{"formula": "CdTe", "sg": "P4_2/mnm, #136", "xc": "SCAN+rVV10", "V/N [Å³ per atom]": 36.3, "expt.": "CdTe (F-43m): volume 34.01 Å³/atom (diffraction)"}